{"compound": "Co₂Cu₃Pt", "space_group": "Amm2, no. 38", "method": "LDA", "magnetization M [μ_B/atom]": 0.58}
{"compound": "CoMnSi", "space_group": "Pnma, no. 62", "method": "LDA", "magnetization M [μ_B/atom]": 1.13}
{"compound": "Cr₂Te₄Ti", "space_group": "C2/m, no. 12", "method": "vdW-DF2", "magnetization M [μ_B/atom]": 1.11}
{"compound": "CoCu₂", "space_group": "Cmcm, no. 63", "method": "r²SCAN", "magnetization M [μ_B/atom]": 0.61}
{"compound": "Co₂Cr₂GeSi", "space_group": "P-3m1, no. 164", "system": "2/2 SL", "method": "LAK", "magnetization M [μ_B/atom]": 1.06}
{"compound": "Fe3Ni", "space_group": "C2/m", "method": "GGA-PBEsol", "magnetization M [μ_B/atom]": 1.83}
{"compound": "Co₄MgZr", "space_group": "F-43m, no. 216", "method": "HSE06", "magnetization M [μ_B/atom]": 1.01}
{"compound": "BaCrNiAs2", "space_group": "I-4m2", "method": "TM", "magnetization M [μ_B/atom]": 0.40}
{"compound": "Cr₂P", "space_group": "Fm-3m, no. 225", "method": "r²SCAN", "magnetization M [μ_B/atom]": 2.08}
{"compound": "CoCrCuIn", "space_group": "P4/nmm, no. 129", "system": "1/1 SL", "method": "BEEF-vdW", "magnetization M [μ_B/atom]": 1.02}
{"compound": "LaAmI6", "space_group": "P-6", "system": "1 + 1 superlattice", "method": "r²SCAN", "magnetization M [μ_B/atom]": 0.75}
{"compound": "Co₃GaSc₂Zr₂", "space_group": "P4mm, no. 99", "system": "2/2 SL", "method": "SOGGA11", "magnetization M [μ_B/atom]": 0.23}
{"compound": "UNiP2", "space_group": "P4/nmm", "method": "AM05", "magnetization M [μ_B/atom]": 0.26}
{"compound": "Cu₃Ti₂", "space_group": "P4/nmm, no. 129", "method": "vdW-DF2", "magnetization M [μ_B/atom]": 0.07}
{"compound": "MnCo2Ge", "space_group": "Fm-3m", "method": "WC", "magnetization M [μ_B/atom]": 1.25, "experiment": "saturation moment per atom 1.278 μB (saturation magnetisation)"}
{"compound": "MnFeCo2Si2", "space_group": "Pmc21", "system": "1 + 1 superlattice", "method": "LDA", "magnetization M [μ_B/atom]": 0.87}
{"compound": "BrOSm", "space_group": "P4/nmm, no. 129", "method": "LDA (VWN)", "magnetization M [μ_B/atom]": 1.67}
{"compound": "MgMnO₈W₂", "space_group": "P2, no. 3", "system": "1/1 SL", "method": "r²SCAN", "remark": "not the ground state", "magnetization M [μ_B/atom]": 0.42}
{"compound": "CuGaTi₄Zn₆", "space_group": "P2/c, no. 13", "system": "2/2 SL", "method": "r²SCAN", "magnetization M [μ_B/atom]": 0.45}
{"compound": "AuPdTa₅V", "space_group": "Pm, no. 6", "system": "2/2 SL", "method": "r²SCAN", "magnetization M [μ_B/atom]": 0.20}
{"compound": "Al₂CoIr", "space_group": "P4/mmm, no. 123", "system": "2/2 SL", "method": "r²SCAN", "magnetization M [μ_B/atom]": 0.10}
{"compound": "CoRu", "space_group": "Pmma, no. 51", "method": "MS-PBEl", "magnetization M [μ_B/atom]": 0.52}
{"compound": "Co₂FePd₃Pt₂", "space_group": "P4/nmm, no. 129", "system": "2/2 SL", "method": "GGA-PBEsol", "magnetization M [μ_B/atom]": 0.99}
{"compound": "AgCdFeNiZn₄", "space_group": "Pmmm, no. 47", "system": "1/1 SL", "method": "r²SCAN", "remark": "doubtful", "magnetization M [μ_B/atom]": 0.34}